First-principles data

When Ir2NiSn (P4/mmm, #123) is calculated with PBEsol+SOC, the DOS near EF (about ±0.2 eV) is 0.876 states/eV per atom.

When AgSmSe2 (R-3m, #166) is calculated with DFT (r2SCAN), the mean atomic volume is 24.8 Å³ per atom.

We ran DFT (LDA) on TaMo7 (P4/mmm, #123) (under uniaxial strain of -2.4% in the [110] direction) (remark: doubtful) and found that its DOS near EF (about ±0.2 eV) is 0.512 states/eV per atom.

We ran DFT (r2SCAN) on Ca2TaO3 (Immm) (at 12 GPa) and found that its maximum first-shell Ca–neighbour separation r_max is 2.312 Å and its change in cell volume is -6.136 %.

We ran DFT (LDA) on Fe7Ni2 (P-3m1, #164) and found that its net spin moment is 2.12 μB per atom.

When Ni2Mo2Si3Ge (P4mm, #99) is calculated with DFT (r2SCAN), the formation energy is -0.08 eV/atom.

We ran GW (G0W0@r2SCAN) on LiTaRuSi (F-43m, #216) and found that its computed minimum direct band gap is 2.084 eV.

When Cd2Zn5Te7 (R3m, #160) is calculated with PET-OMAD-S (machine-learned potential), the mean atomic volume is 29.7 Å³ per atom.

When MoSi2-type U2Mo is calculated with DFT (r2SCAN), the DOS near EF (about ±0.2 eV) is 2.136 states/eV per atom and the mean carrier speed at the Fermi energy is 2.313 10⁵ m/s.

When InGaWO6 (P-31c, #163) (under uniaxial strain of -1% in the [0001] direction) is calculated with PET-MAD-S 1.6 (machine-learned potential), the mean atomic volume is 11.3 Å³ per atom.

When C26H16O2 (P21/c, #14) (at a pressure of 0.5 GPa) is calculated with r2SCAN+D3(BJ), the mean atomic volume is 9.2 Å³ per atom. In the lab, C26H16O2 (P21/c) at ambient pressure shows a volume of 10.26 Å³/atom (296 K, diffraction).

When V2Al (I4/mcm, #140) is calculated with HSEsol, the net spin moment is 0.36 μB per atom.